According to r2SCAN, BaSr3Zr2O8 in No. 38 has a mean shortest distance from Ba to any other atom of 2.469 Å.

According to PBEsol0, P substituting for O (next to 3 Mg and 1 Zn) in MgZnO2 in R3m (under +3% of biaxial strain in the (0001) plane ({111} on the underlying cubic axes), 1 in 14) has a theoretical largest gap near E_F of 1.253 eV, a theoretical energy separation between the highest filled and lowest empty states of 0.000 eV, a net μ_spin per cell of 1 Bohr magnetons and a largest on-site spin moment of 0.347 Bohr magnetons. Experimentally, MgZnO2 (alloy, P63mc) has a band gap of 4.5 eV (film).

At the PBEsol level, the (110) face of YAlSi in No. 63 (slab thickness = 14.8 Å) shows a workfunction of 4.05 eV.

At the PBE+D3(BJ) level, a free-standing 2D crystal of ordered GaSe0.5S0.5 in No. 160 (2-layer) (remark: doubtful) shows an ionization potential (IP) of 5.95 eV.

According to HSE06@PBE, a free-standing 2D crystal of 2H-WTe2 (2-layer) has a theoretical smallest direct gap of 1.609 eV.

At the vdW-DF2 level, AlB2P3 in Cmc21 shows an E_mix (ref. BP and AlP, both P63mc) of 145.6 meV atom⁻¹.

At the PBE level, neutral interstitial hydrogen (H_i) in ordered Ga0.8Al0.2Sb in No. 8 (simulation box of 30 atoms) (remark: doubtful) shows a net μ_spin per cell of 0.356 Bohr magnetons and a largest on-site spin moment of 0.049 Bohr magnetons.

At the r2SCAN level, an indium atom occupying an aluminum lattice site (InAl) in CoCuAl in No. 216 (sublattice concentration 1/8) (remark: doubtful: the cells may differ in a second way, such as a distortion that only some of them made, so their differences needn't come from the stated change) shows an energy of substitution of -0.66 eV.

At the HSE06@PBE level, a free-standing 2D crystal of orthorhombic SnS in No. 62 (2-layer) (remark: doubtful) shows a theoretical smallest direct gap of 1.968 eV. As measured, bulk SnS (orthorhombic puckered-layer (Pmcn), Pnma) has a smallest direct gap of 1.28 eV (300 K, polarized reflection/transmission).

According to PET-OMat-S (machine-learned potential), the (110) face of Ta5As4 in No. 87 (slab thickness = 6.9 Å) has an E_surf of 0.88 J/m2.

According to SevenNet-0 (machine-learned potential), the (11-20) face of InGa2Al2Sb5 in No. 160 (slab thickness = 6.7 Å) has an E_surf of 0.37 J/m2.

According to PBEsol, a free-standing 2D crystal of WMoTe3S (remark: doubtful) has an electron affinity of 3.65 eV.

At the PBE0@PBE level, a (11-20) thin film of KO3Br (~12 Å thick, outermost O replaced by Se) shows a theoretical smallest direct gap of 4.194 eV.

At the PBEsol level, the neutral oxygen vacancy (Vac_O) in tetragonal rutile VO2 (oxygen-rich, 24 atoms/cell) (remark: doubtful: it includes the strain energy of another functional's geometry) shows a formation energy of 4.17 eV.

According to HSEsol, a neutral selenium antisite on the indium site (SeIn) (site 5 of 5) in In5Ga3Se5S3 in No. 1 (simulation box of 32 atoms) has a theoretical largest gap near E_F of 1.115 eV, a theoretical energy separation between the highest filled and lowest empty states of 1.115 eV, a net μ_spin per cell of 1 Bohr magnetons and a largest on-site spin moment of 0.372 Bohr magnetons.

According to PBE, the neutral boron self-interstitial (B_i) in Zr2Co21B6 in No. 225 (simulation box of 29 atoms) has a maximum change in position of a host atom of 0.054 Å.

According to WC, the (110) face of schiavinatoite (BNbO4) (slab thickness = 8.7 Å) has a theoretical band gap of 2.60 eV.

At the PBEsol level, the neutral germanium self-interstitial (Ge_i) in wurtzite-derived MgGeN2 (vs. pure elements, 32 atoms/cell) shows a formation energy of 6.75 eV.

According to PBE, Na3PSe4 in No. 114 has a theoretical band gap of 1.13 eV.

At the PBEsol level, neutral interstitial nitrogen (N_i) in Ta6O in No. 12 (tantalum-rich, 28 atoms/cell) shows a formation energy of -2.33 eV.

At the rSCAN level, Ag3Cr3Se2STe3 in No. 8 (remark: doubtful: it includes the strain energy of another functional's geometry) shows a heat of formation of -0.39 eV atom⁻¹.

According to PET-MAD-S 1.6 (machine-learned potential), Pb3Sn3S5Se in Cm has a heat of formation of -0.57 eV atom⁻¹.

According to LDA, a free-standing 2D crystal of TlGaSeTe in No. 164 (1L) (remark: doubtful) has a workfunction of 4.99 eV.

At the r2SCAN level, a neutral H interstitial in Hf3ZrO8 in Pmm2 (24-atom cell, from the pure elements) (remark: doubtful: it includes the strain energy of another functional's geometry) shows a formation energy of 3.29 eV.